PbZnSnTe3 in Imm2, fixed PbCdSnTe3 cell
functional: MVS
calculated band gap: 0.0 eV

LiAuP2 in C2/m
functional: DFT-HSE06
calculated band gap: 0.8 eV

ordered Ga0.8Al0.2P0.4As0.6 in R3m, -1.5% isotropic strain within the (0001) plane
functional: DFT-HSE06
calculated band gap: 1.8 eV

argon (Ar) in Pm-3n
functional: RS-DDH
calculated band gap: 13.9 eV
expt.: Ar (Fm-3m): optical gap = 12.06 eV (n=1 exciton in vacuum-ultraviolet absorption)

TaVSi2Sb2 in P4mm
functional: MN12-SX
calculated band gap: 0.0 eV

W2Ti in Cmmm
functional: DFT-HSE06
calculated band gap: 0.0 eV

L10 AuCu, uniaxial strain ε = -2.4% along [001]
functional: HSE12
calculated band gap: 0.0 eV

Ta2NbMoS8 in Pmm2
functional: TM
calculated band gap: 0.0 eV

InAl2P2Sb in I-4m2, at 2 GPa
functional: PBEsol+D3
calculated band gap: 0.9 eV

Ti3S5Se in R3, fixed Hf3S5Se cell
functional: r2SCAN+D3(BJ)
calculated band gap: 0.5 eV

MnFeSe2 in P-4m2
functional: N12-SX
calculated band gap: 0.0 eV

RuIr3 in Cmmm
functional: HSEsol+SOC
calculated band gap: 0.0 eV